| formula | symmetry | system | method | remark | result | measured |
|---|---|---|---|---|---|---|
| MgZn5O6 | P3m1 | -3% (10-10) biaxial strain | rigid-ion Morse (force field) | - | energy relative to the unstrained cell 9.300 meV/atom; mean in-plane stress, positive in tension -4.099 GPa | - |
| Al2PSb | P3m1 | - | PBEsol0 | - | computed band gap 1.3 eV | - |
| MgIn2GeO6 | P4/mmm | - | MS2 | - | density of states within about 0.2 eV of the Fermi level 0.226 states/eV per atom | - |
| ordered Ga0.75Al0.25As | Cm | - | MACE-MPA-0 (machine-learned potential) | - | volume 24 Å³/atom | - |
| YErV2O8 | I-4 | +3% (001) biaxial strain | GGA-PBEsol | - | lattice constant a 5.155 Å; lattice constant c 10.79 Å; density 5.629 g/cm³; mean distance to the nearest neighbour 1.835 Å; shortest distance from Er to its first shell of neighbours 2.328 Å; longest distance from Er to its first shell of neighbours 2.416 Å | - |
| B2 CoGa | Pm-3m | +3% (110) biaxial strain | GGA-PBEsol | - | volume 12 Å³/atom | unstrained CoGa (Pm-3m): volume 11.92 Å³/atom (diffraction) |
| Zn6MnO8 | Fm-3m | - | r²SCAN | - | formation energy -1.6 eV/atom | - |
| Mn2ZnS3 | Immm | uniaxial strain ∥ [001]: +4.5% | LDA | not the ground state | net magnetic moment 1.4 μB/atom | - |